Calculated properties

Compound	Symmetry	Functional	Mean atomic volume [Å3/atom]	experiment
ScInOBr₂	Cmcm	r2SCAN+rVV10	25.2	-
TiSb	P6/mmm	DFT-r2SCAN	21.8	TiSb (P63/mmc): volume 22.91 Å³/atom (diffraction)
rock-salt zinc oxide	-	r2SCAN+U	9.7	ZnO (P63mc): volume 11.90 Å³/atom (293 K, diffraction)
RbPd₄S₂	Cmmm	r2SCAN+rVV10	19.3	-
K3NbSe4	I-43m	DFT-HSE06	33.1	-
WOTeCl6	C2	r2SCAN+rVV10	25.9	-
Li3PdHF2	P-6m2	DFT-r2SCAN	9.8	-
CsNb₉S₁₈	P6̄m2	DFT-PBEsol	27.2	-
Rb4Au3	I-43d	DFT-r2SCAN	39.5	-
MgPt	P2₁3	DFT-r2SCAN	16.0	-
LiN	R-3m	DFT-r2SCAN	11.0	-
LiCaFeAs₂	Cmc2₁	DFT-r2SCAN	20.0	-
Na₂TiF₆ (sodium hexafluorotitanate)	P321	DFT-r2SCAN	13.7	Na2TiF6 (P-3m1): volume 13.93 Å³/atom (diffraction)
Zr₅InSb₂	I4/mcm	r2SCAN+rVV10	22.1	-
MgPb₂P₂	R3̄m	DFT-r2SCAN	25.6	-
NaTe₂O₆	P1	DFT-r2SCAN	14.2	-
ThNi₂Be₂C	I4/mmm	DFT-r2SCAN	12.8	-
RhCuH2	P3m1	DFT-r2SCAN	8.2	-
NaCaBi	P6₃/mmc	DFT-PBE	30.5	-
CaGaN	P4/nmm	DFT-r2SCAN	15.9	volume 16.05 Å³/atom (diffraction)
NaAuTe	Cmme	DFT-r2SCAN	30.9	NaAuTe (P63/mmc): volume 25.54 Å³/atom (diffraction)
Ca₂GeN₂	P4₂/mbc	DFT-r2SCAN	15.6	-
HCl (hydrogen chloride)	R3	r2SCAN+rVV10	19.9	HCl (Cmc21): volume 19.77 Å³/atom (diffraction)
KVWO6	Cc	DFT-PBEsol	14.6	-
GaSn8Ge	P1	DFT-r2SCAN	32.5	-
AuSn₂P	R3̄m	r2SCAN+rVV10	21.8	-
Zr2TiBr6	Cm	rev-vdW-DF2	24.1	-
BaAl2F8	I4/mmm	DFT-r2SCAN	14.5	-
K₅Hg₃	P6₃/mcm	r2SCAN+rVV10	40.7	-
AcCl₃ (actinium chloride)	P6₃/m	r2SCAN+rVV10	28.6	volume 28.74 Å³/atom (diffraction)
SrLaPt2Sb2	P63/mmc	DFT-r2SCAN	26.5	-
Li3AlGe	R3m	DFT-r2SCAN	15.5	-